DFT results

Mg14ScY [#8], pH: 7 by a Pourbaix diagram (r²SCAN, with tabulated energies of ions and oxides) → Pourbaix decomposition energy at pH 7 and 0 V 4.44 eV per atom, fraction of non-O, non-H atoms dissolved or released as gas at pH 7 and 0 V 94 %, PBR based on oxygen-containing solid products (pH 7, 0 V) 0.1